{"formula": "tetragonal LiBO2", "xc": "r2SCAN+rVV10", "volume [Å³/atom]": 7.1, "lab value": "LiBO2 (P21/c): volume = 9.26 Å³/atom (diffraction)"}